{"formula": "ScAlN2", "sg": "P-4m2", "xc": "GW (G0W0@PBE)", "calculated band gap [eV]": 3.2}
{"formula": "potassium bromide", "sg": "#225", "case": "on the lattice of KCl", "lab value": "unstrained KBr (NaCl structure, Fm-3m): band gap 7.5 eV (approximate value)", "xc": "DFT-LDA", "calculated band gap [eV]": 4.8}
{"formula": "TaTiC", "sg": "#156", "xc": "TPSS", "calculated band gap [eV]": 0.0}
{"formula": "wurtzite zinc sulfide", "case": "+3% biaxial strain in the (0001) plane", "lab value": "unstrained ZnS (2H, P63mc): band gap 3.91 eV (2 K, gap at Gamma)", "xc": "HSE06 hybrid DFT", "calculated band gap [eV]": 3.3}
{"formula": "W₂Al₃", "sg": "#139", "xc": "LAK", "calculated band gap [eV]": 0.0}
{"formula": "Na₂HgO₂", "sg": "#139", "case": "at 7.5 GPa", "xc": "HSE06@PBE", "calculated band gap [eV]": 2.8}
{"formula": "half-Heusler ScPtSb", "xc": "HSE06 hybrid DFT", "calculated band gap [eV]": 1.1}
{"formula": "cesium peroxide", "sg": "#71", "case": "+2.4% biaxial strain in the (001) plane, other dimensions held", "xc": "HSE06@PBE", "calculated band gap [eV]": 3.3}
{"formula": "WMoC", "sg": "#160", "xc": "optB88-vdW", "calculated band gap [eV]": 0.0}
{"formula": "3C-aluminum nitride", "lab value": "band gap 5.4 eV (zincblende, 298 K)", "xc": "GW (G0W0@PBE)", "calculated band gap [eV]": 4.7}
{"formula": "beta-HgS", "sg": "F-43m", "case": "on the lattice of CdS", "lab value": "HgS (F-43m): optical gap 0.54 eV (film, absorption edge from transmission and reflection)", "xc": "DFT-LDA", "calculated band gap [eV]": 0.0}
{"formula": "lead chloride", "sg": "#225", "lab value": "PbCl2 (orthorhombic, Pnma): band gap 4.88 eV (298 K)", "xc": "HSE06@PBE", "calculated band gap [eV]": 4.3}
{"formula": "zincblende silicon carbide", "case": "-0.8% uniaxial strain along [110]", "lab value": "unstrained SiC (β (cubic, diamond-type), F-43m): band gap 2.2 eV", "xc": "r2SCAN meta-GGA", "calculated band gap [eV]": 1.7}
{"formula": "zincblende indium phosphide", "sg": "#216", "case": "-0.75% biaxial strain in the (111) plane", "lab value": "unstrained InP (zincblende, F-43m): band gap 1.42 eV", "xc": "HSE06@PBE", "calculated band gap [eV]": 1.4}
{"formula": "CdCS₃", "sg": "#167", "xc": "r2SCAN meta-GGA", "calculated band gap [eV]": 0.9}
{"formula": "WNb", "sg": "#221", "case": "on the lattice of WMo", "xc": "PW91", "calculated band gap [eV]": 0.0}
{"formula": "K2PtC2", "sg": "P-3m1", "xc": "mBJ", "calculated band gap [eV]": 1.5}
{"formula": "boron arsenate", "sg": "#82", "case": "on the lattice of BPO4", "xc": "DFT (PBEsol)", "calculated band gap [eV]": 4.4}
{"formula": "CsNaS", "sg": "#129", "case": "at 1.5 GPa", "xc": "DFT (PBEsol)", "calculated band gap [eV]": 2.6}
{"formula": "Sr3PbSe4", "sg": "Pm-3m", "xc": "HSE06@PBE", "calculated band gap [eV]": 1.7}
{"formula": "Al2SbP", "sg": "P-4m2", "xc": "WC", "calculated band gap [eV]": 0.6}
{"formula": "rocksalt hafnium carbide", "sg": "#225", "case": "+1% biaxial strain in the (110) plane, other dimensions held", "xc": "DFT (PBE)", "calculated band gap [eV]": 0.0}
{"formula": "rocksalt lithium fluoride", "lab value": "band gap 13.7 eV (single crystal, direct)", "xc": "HSE06@PBE", "calculated band gap [eV]": 11.4}
{"formula": "cadmium chloride", "sg": "#166", "case": "+0.8% uniaxial strain along [11-20]", "lab value": "unstrained CdCl2 (R-3m): band gap 6.4 eV (single crystal, near-normal-incidence reflectance)", "xc": "PBE+D4", "calculated band gap [eV]": 3.2}
{"formula": "B1 rubidium bromide", "case": "at 1.5 GPa", "lab value": "RbBr (rock salt, Fm-3m) at ambient pressure: band gap 7.2 eV (mostly low-temperature values)", "xc": "GW (G0W0@PBE)", "calculated band gap [eV]": 7.0}
{"formula": "B1 strontium selenide", "lab value": "band gap 3.81 eV (single crystal, optical spectra)", "xc": "GW (G0W0@PBE)", "calculated band gap [eV]": 3.5}
{"formula": "NaSbF6", "sg": "Fm-3m", "case": "-1.5% uniaxial strain along [111]", "xc": "TPSS", "calculated band gap [eV]": 5.3}
{"formula": "merenskyite (palladium ditelluride)", "case": "+0.8% biaxial strain in the (0001) plane", "lab value": "unstrained PdTe2 (C6, P-3m1): band gap 0 eV (a metal, no gap)", "xc": "DFT (PBE)", "calculated band gap [eV]": 0.0}
{"formula": "cubic SrF2", "sg": "Fm-3m", "case": "-2.4% biaxial strain in the (001) plane, other dimensions held", "xc": "HSE06@PBE", "calculated band gap [eV]": 9.3}
{"formula": "Hf₃BPb", "sg": "#221", "xc": "DFT (PBEsol)", "calculated band gap [eV]": 0.0}
{"formula": "K2Te", "sg": "Fm-3m", "xc": "HSE06@PBE", "calculated band gap [eV]": 2.9}
{"formula": "zincblende magnesium selenide", "lab value": "band gap 4.0 eV (zincblende)", "xc": "PBE0@PBE", "calculated band gap [eV]": 4.3}